Computed values

| Compound | Space group | Theory | Result | expt. |
|---|---|---|---|---|
| rock-salt MgS | Fm-3m | revPBE+D3 | TO phonon at Γ 271 cm⁻¹ | zone-centre TO phonon = 237 cm⁻¹ (NaCl type) |
| C49 ZrSi2 | - | rVV10 | elastic constant C33 264 GPa; elastic constant C44 99.1 GPa; elastic constant C66 103 GPa | - |
| CsLiSO4 | Pnma | r2SCAN0 | calculated band gap 8.3 eV | - |
| Tl3VS4 | I-43m | DFT (PBE) | volume 28 Å³ per atom | volume = 26.41 Å³/atom (diffraction) |